Computed values

When L12 ZrPt$_3$ is calculated with optB88-vdW, the average volume per atom is 16.6 Å³ per atom. As measured, it has a volume of 15.88 Å³/atom (diffraction).

When Ag$_3$AuTeSe (space group R3, no. 146) is calculated with PET-MAD-S 1.6 (machine-learned potential), the average volume per atom is 24.2 Å³ per atom.

When HgTe (space group F-43m) (-1.5% biaxial strain in the (001) plane) is calculated with MACE-MPA-0 (machine-learned potential), the average volume per atom is 36.7 Å³ per atom. When unstrained HgTe (F-43m) is measured, the volume is 33.85 Å³/atom (diffraction).

We ran HSE on Sr$_2$RhGa (space group R3m, no. 160) and found that its average volume per atom is 33.0 Å³ per atom.